First-principles data

Crystal & Symmetry & Case & experimental value & Method & Remark & Result \\
\hline
HfTi3O8 & Immm & - & - & PBEsol & - & maximum phonon frequency at Γ (simulation cell) 801.5 1/cm \\
InAlO3 & C2/m & - & - & PW91 & doubtful & hole effective mass mh* harmonically averaged over directions 0.774 mₑ \\
Cs2PtCl6 & Fm-3m & neutral Cs vacancy, 36-atom cell & - & PBE & - & mean outward displacement of first-shell atoms from the defect site 0.059 Å; maximum displacement of a host atom from its unrelaxed position 0.070 Å \\
InSbSeTe2 & R3m & nanosheet, 1 layer & - & PET-OMAD-S+D3(BJ) (machine-learned potential) & - & cleavage energy 0.75 J/m^2 \\
TaNb3 & Fm-3m & (110) surface plane, 7.0 Å film & - & PET-OMat-S (machine-learned potential) & - & surface formation energy 2.07 J/m^2 \\
NbMnP & Pnma & - & ordered moment 1.2 μB (orthorhombic Pnma, for Mn, earlier magnetic structure determination) & PBEsol & - & electronic density of states near the Fermi level (within about 0.4 eV) 0.830 states/eV per atom; spin polarization near the Fermi level -35.40 %; maximum spin magnetic moment on a single atom 0.927 μB \\
anatase IrO2 & - & H_i^0 defect, 30-atom cell & - & r2SCAN+D3(BJ)-ATM & - & electronic density of states near the Fermi level (within about 0.4 eV) 0.468 states/eV per atom \\
MoS2 & - & nanosheet & - & HSE06 & - & ionization potential (IP) 6.32 eV \\
InSbTe3 & - & V_Te^0 defect (next to 3 In and 3 Sb) in a sheet, 20-atom cell & - & PBEsol & doubtful & workfunction 4.44 eV \\
GeSi4C4Sn & Cm & neutral Si vacancy (site 3 of 4), 30-atom cell, from the pure elements & - & PBE+D3(BJ) & doubtful: it includes the strain energy of another functional's geometry & formation energy -1.54 eV \\
PbSbAsO6 & P312 & (11-20) surface plane, 7.8 Å film & - & HSE06@PBE & - & electron affinity χ 4.41 eV \\
TaB & Fm-3m & (001) surface plane, 13.8 Å film & TaB (Cmcm): work function 2.9 eV & PBE & - & workfunction 4.86 eV \\
K2PtCl6-type Rb2TeCl6 & - & (111) surface plane, 18.3 Å film & - & r2SCAN & - & surface formation energy 0.08 J/m^2 \\
Ge3Sn & P3m1 & Ga_Sn defect, 25% Ga & - & PBE & - & a-axis lattice constant 4.162 Å; length of lattice vector c 6.951 Å; average distance from the dopant site to its 4 nearest neighbors 2.495 Å; change in average atomic volume -2.964 % \\
KSrCO3F & P-6m2 & (11-20) surface plane, 7.8 Å film & - & PBE & - & electron affinity χ 1.84 eV \\
TiAl & - & (110)-oriented film, about 10 Å thick ({100} on the underlying cubic axes), with Co for the outermost Al & - & PBE & - & net magnetic moment μ 0.28 μB per atom \\
PdAu & R-3m & (11-20) surface plane, 7.1 Å film & - & PET-OMAD-S (machine-learned potential) & - & surface formation energy 1.60 J/m^2 \\
epsilon-TiO & - & (10-10) surface plane, 16.0 Å film & - & LDA & doubtful: it includes the strain energy of another functional's geometry & surface formation energy 2.40 J/m^2 \\
SrZrTe6 & Amm2 & nanosheet, 1 layer & - & PBE & - & calculated band gap 0.00 eV \\
O3I & P-1 & - & - & SevenNet-l3i5 (machine-learned potential) & doubtful: it includes the strain energy of another functional's geometry & ΔHf -0.12 eV/atom \\
HfTiO4 & Pc & (010) surface plane, 14.7 Å film & - & PBE & - & ionization potential (IP) 7.31 eV \\
CuAl2-type Ta2Ni & I4/mcm & Mn substituting for Ni, 1 in 8 & - & MACE-MPA-0 (machine-learned potential) & - & substitutional energy 0.46 eV \\
LuF3 & P-3m1 & - & - & PBE & doubtful & length of lattice vector c 4.252 Å \\
WMo5 & C2/m & (100) surface plane, 7.7 Å film & - & PBEsol & - & electronic density of states near the Fermi level (within about 0.2 eV) 0.980 states/eV per atom \\
GeS & R3m & Sb_Ge defect, 6.25% Sb & undoped GeS (phase not stated): band gap 1.65 eV (direct) & PBE & - & calculated widest gap in the density of states around EF 0.384 eV; calculated energy separation between the highest filled and lowest empty states 0.000 eV \\
B20 NiSi & P213 & Au substituting for Ni, 25% Au & - & LDA (VWN) & - & electronic density of states near the Fermi level (within about 0.4 eV) 0.395 states/eV per atom \\
Si6CN7 & Pm & middle pair & - & PBEsol+D3 & doubtful: the moment doesn't fit the electron count, so bands are partly filled on this k-mesh & total spin magnetic moment of the cell 1.499 μB; maximum spin magnetic moment on a single atom 0.651 μB \\
FeB-type HfSi & - & (100) surface plane, 6.8 Å film & - & r2SCAN & - & electronic density of states near the Fermi level (within about 0.2 eV) 0.400 states/eV per atom \\
Hf2SSe3 & P3m1 & P_S defect, 1 in 4 & - & PET-OMat-S+D3(BJ) (machine-learned potential) & - & substitutional energy 2.40 eV \\
LaAg2In & Fm-3m & - & a = 7.156 Å (diffraction) & r2SCAN & - & a-axis lattice constant 7.200 Å; density 8.355 g cm⁻³; average nearest-neighbor distance ⟨dNN⟩ 3.118 Å; average bond length from In to its 8 closest atoms 3.118 Å \\
wurtzite AlN & P63mc & - & a = 3.112, c = 4.982 Å (wurtzite) & PBEsol & - & a-axis lattice constant 3.114 Å; length of lattice vector c 4.984 Å \\
Ag2PdSn & P3m1 & (11-20) surface, 6.1 Å film & - & r2SCAN & doubtful & electronic density of states near the Fermi level (within about 0.2 eV) 0.446 states/eV per atom \\